Computed values

r²SCAN gives Ca2N (R-3m) (+1.5% biaxial strain in the (0001) plane) an atomic volume of 24.6 Å³/atom. In experiments on unstrained Ca2N (R-3m), the volume is 24.02 Å³/atom (298 K, diffraction).
DFT-LDA predicts that α-rhombohedral elemental boron (-1.6% biaxial strain in the (10-10) plane) has an electron effective mass m* of 2.27 m_e. Experiment gives unstrained B (β-rhombohedral, R-3m) an electron mass of 4.5 m_e.
DFT-LDA gives the Cu-Mg-Pd-Sn compound CuMgPdSn (F-43m) (remark: without LO-TO splitting) a highest phonon wavenumber at q = 0 (without LO–TO splitting) of 249 cm⁻¹.
GGA-PBEsol predicts that B2 ZrRu has a C44 of 67.83 GPa, a direction-averaged ω_p of 4.959 eV, a directionally averaged resistivity–mean free path product of 15.74 10⁻¹⁶ Ω m², a Poisson's ratio (Voigt–Reuss–Hill average) of 0.313, a longitudinal wave velocity of the polycrystalline aggregate of 5.745 km/s and a transverse sound velocity v_t of the polycrystalline aggregate of 2.996 km/s.
GGA-PBEsol predicts that KLiTe (P4/nmm) (at 4 GPa) (remark: doubtful) has an electron effective mass m* of 0.44 m_e.
GLLB-SC predicts that monoclinic digallium trisulfide has a calculated smallest valence-to-conduction band gap at the same k-point of 3.421 eV. Experiment gives it a band gap of 2.8 eV.
r²SCAN gives antifluorite Rb2S (Fm-3m) an electron effective mass m* of 0.36 m_e.
optB88-vdW predicts that fluorite-type cobalt disilicide (-3% uniaxial strain along [001]) has an atomic volume of 12.8 Å³/atom. Measurements on unstrained CoSi2 (Fm-3m) find a volume of 12.87 Å³/atom (diffraction).
r²SCAN gives In2AlSb2As (I-4m2) an E_f of -0.28 eV per atom.
GGA-PBEsol predicts that scandium silver nitride (Sc3AgN) (Pm-3m) has a bulk modulus B of 115 GPa.
GGA-PBEsol predicts that copper lanthanum aluminum oxide (Cu3LaAl2O6) (C2/m) has a transverse sound velocity v_t of the polycrystalline aggregate of 3.209 km/s and a θ_D^el of 466.9 K.
GGA-PBEsol gives Mg2GeO4 (Fd-3m) (+2.25% biaxial strain in the (001) plane) a total energy per atom referenced to zero strain of 8.544 meV atom⁻¹ and a mean in-plane stress σ_∥ (positive = tensile) of 6.120 GPa.
GGA-PBEsol gives gray antimony (Sb) (at 1 GPa) a G_VRH of 30.19 GPa, a Hill Young's modulus E_H of 75.50 GPa, a C11 of 105.5 GPa, a C12 of 31.66 GPa, a C13 of 33.70 GPa and a C33 of 59.93 GPa. As measured, Sb (R-3m) at ambient pressure has a shear modulus of 20.4 GPa and a Young's modulus of 80 GPa (293 K). As measured, Sb (rhombohedral A7, R-3m) at ambient pressure has a C11 of 99 GPa (single crystal). As measured, Sb (trigonal, R-3m) at ambient pressure has a C12 of 31.4 GPa (single crystal, 298 K) and a C13 of 26.15 GPa (single crystal). As measured, Sb (α-As type, R-3m) at ambient pressure has a C33 of 44.9 GPa.
r²SCAN predicts that A15 V3Sb (remark: doubtful) has a D(E) averaged from about 0.2 eV below to about 0.2 eV above E_F of 0.468 states/eV per atom.
GGA-PBEsol gives rubidium thallium oxide (RbTlO2) (R-3m) an E_f of -1.08 eV per atom.
PET-MAD-S 1.6 (machine-learned potential) predicts that the Ti-Ag-Al compound Ti2AgAl (P3m1) has an atomic volume of 16.9 Å³/atom.
r²SCAN predicts that tin silicide (SnSi5) (I-4m2) has an electron effective mass m* of 0.28 m_e.
GGA-PBEsol gives the Ti-Ag-Cu-Al compound TiAgCuAl (P4mm) a C13 of 118.1 GPa, a C33 of 152.4 GPa, a C44 of 91.37 GPa, a direction-averaged ω_p of 4.928 eV, an unscreened plasma energy in the basal plane of 5.088 eV and an intraband plasma frequency ω_p (E ∥ c) of 4.591 eV.
rev-vdW-DF2 predicts that magnesium monoxide (Fm-3m) (-1.6% uniaxial strain along [001]) has a harmonic average of the effective mass of holes over crystal directions of 0.857 m_e, a total energy per atom referenced to zero strain of 2.019 meV atom⁻¹ and a longitudinal stress in uniaxial tension (+) or compression (−) of -4.348 GPa.
GLLB-SC predicts that cubic zinc(II) sulfide (-1% uniaxial strain along [111]) has a calculated smallest valence-to-conduction band gap at the same k-point of 3.703 eV. Experimentally, unstrained ZnS (β, F-43m) has a band gap of 3.6 eV (0 K).
r²SCAN gives WRe (Pm-3m) an atomic volume of 15.3 Å³/atom.
rSCAN gives Ga2AlP2Sb (Cm) an electron effective mass m* of 0.26 m_e.
SevenNet-l3i5 (machine-learned potential) gives Ru2CuAl (I-4m2) a C44 of 34.91 GPa, a Poisson's ratio (Voigt–Reuss–Hill average) of 0.423, a longitudinal wave velocity of the polycrystalline aggregate of 5.309 km/s, a transverse sound velocity v_t of the polycrystalline aggregate of 1.937 km/s and a θ_D^el of 274.4 K.
rSCAN gives titanium niobium nitride (TiNbN2) (P-6m2) an E_f of -1.52 eV per atom.
GGA-PBEsol predicts that palladium (Fm-3m) (at 8 GPa) has a bulk modulus B of 246 GPa. As measured, Pd (fcc, Fm-3m) at ambient pressure has a bulk modulus of 187 GPa (298 K, annealed).
PET-MAD-S 1.6 (machine-learned potential) predicts that TiHfCP (P3m1) has an atomic volume of 13.9 Å³/atom.
GGA-PBEsol predicts that CsCl-type RbBr (Pm-3m) (on the lattice of CsBr) has an average nearest-neighbor distance of 3.678 angstrom and a mean Rb-site bond distance (CN = 8) of 3.678 angstrom.
DFT-LDA gives ordered CaTe0.5S0.5 (P4/mmm) (remark: doubtful: it includes the strain energy of another functional's geometry) a ΔE_mix vs. Fm-3m CaS and Fm-3m CaTe of 119.0 meV atom⁻¹.
HSE06@PBE predicts that disodium telluride (Fm-3m) (-3% uniaxial strain along [001]) has a calculated electronic band gap of 2.81 eV.
SevenNet-0 (machine-learned potential) predicts that tungsten vanadium carbide (WVC2) (P-6m2) has an atomic volume of 9.9 Å³/atom.
GGA-PBEsol gives defect chalcopyrite zinc gallium sulfide a C13 of 37.20 GPa, a C33 of 77.77 GPa, a C44 of 42.60 GPa, a Poisson's ratio (Voigt–Reuss–Hill average) of 0.239, a longitudinal wave velocity of the polycrystalline aggregate of 4.792 km/s and a transverse sound velocity v_t of the polycrystalline aggregate of 2.806 km/s.
PET-OMAD-S (machine-learned potential) predicts that potassium zinc phosphide (K4ZnP2) (R-3m) has an E_f of -0.38 eV per atom.